compound; space group; case; functional; remark; result; measured
ordered ZnSe0.25Te0.75; Cmmm, No. 65; -; PET-MAD-S 1.6 (machine-learned potential); without LO-TO splitting; top optical phonon 176 cm⁻¹; -
GaIn7Te3Se5; P3m1, No. 156; +1.5% equibiaxial strain in (0001); r2SCAN+D3(BJ); -; "energy relative to the unstrained cell 3.253 meV/atom; mean in-plane stress, positive in tension 1.101 GPa"; -
K2GeI4; I4/mmm, No. 139; -; r2SCAN meta-GGA; -; volume 43.2 Å³ per atom; -
Al2Mn2Ba; I4/mmm, No. 139; -; r2SCAN meta-GGA; -; net moment 0.00 μB per atom; -
C6H8N2; P21/c; -; evGW0@r2SCAN; -; calculated band gap 5.76 eV; -
GaU; Cmmm, No. 65; relaxed from Cmcm; DFT (PBEsol); -; volume 19.0 Å³ per atom; GaU (Cmcm): volume = 21.03 Å³/atom (diffraction)
PtCu3Al6; P3m1; -1.2% biaxial strain in the (0001) plane; DFT (PBEsol); -; volume 14.7 Å³ per atom; -
TiCs2Cl2Br4; I4/mmm, No. 139; -; DFT (PBEsol); -; calculated band gap 1.41 eV; -
Si2BGe; C2/m; on the lattice of Si2CGe; LAK; doubtful: a label or description may not fit the structure that was computed; density of states within about 0.2 eV of the Fermi level 0.397 states/eV per atom; -
MgHg2Zn2Se5; R3m; -; HSE06 hybrid DFT; -; calculated band gap 0.88 eV; -
C7H4Br2Se; P2_1/m, No. 11; -; rVV10; -; volume 14.2 Å³ per atom; -
Al6Ga2Fe; P-62m, No. 189; parallel magnetic moments; r2SCAN meta-GGA; doubtful; volume 15.6 Å³ per atom; -
scheelite-type ScVO4; I41/a; -; SCAN; -; calculated band gap 2.69 eV; ScVO4 (I41/amd): optical gap = 3.49 eV (77 K, lowest band of the luminescence excitation spectrum)
Pb2H6Zn; P2_1/c, No. 14; -; rVV10; -; energy of formation 0.33 eV per atom; -
C2Cl4N3P; Cmcm; -2% uniaxial strain along [001]; DFT-LDA; -; calculated band gap 3.70 eV; -
TiPt8; I4/mmm; -; DFT (PBEsol); -; volume 14.9 Å³ per atom; volume = 14.96 Å³/atom (diffraction)
Al6Se5S; P3m1, No. 156; under an applied pressure of 0.5 GPa; revPBE0; -; calculated smallest direct gap 3.900 eV; -
CoNb5; Cmmm, No. 65; -; PET-OMat-S (machine-learned potential); -; bulk modulus 178 GPa; -
Al3B5N5As3; P3m1, No. 156; -; TPSS; -; density of states within about 0.4 eV of the Fermi level 0.077 states/eV per atom; -
ordered Ga0.625Al0.375P; Amm2, No. 38; under uniaxial strain of -3% in the [001] direction; r2SCAN meta-GGA; -; volume 20.1 Å³ per atom; -
Ta2Y3N5O2; I4/mmm, No. 139; -; r2SCAN meta-GGA; -; "density 7.605 g/cm³; mean distance to the nearest neighbour 2.117 Å; lattice constant a 4.020 Å; lattice constant c 19.74 Å; mean distance from the Y site to its first shell of neighbours 2.679 Å"; -
LaPtPb2Si; I4mm; -; r2SCAN meta-GGA; -; volume 24.8 Å³ per atom; -
ReVMo2Te8; Imm2, No. 44; -1% equibiaxial strain in (010); GW (G₀W₀@r2SCAN); -; calculated band gap 0.97 eV; -
monochlorogermane; Cmc2_1, No. 36; under an applied pressure of 4 GPa; vdW-DF-C09; -; calculated smallest direct gap 4.642 eV; -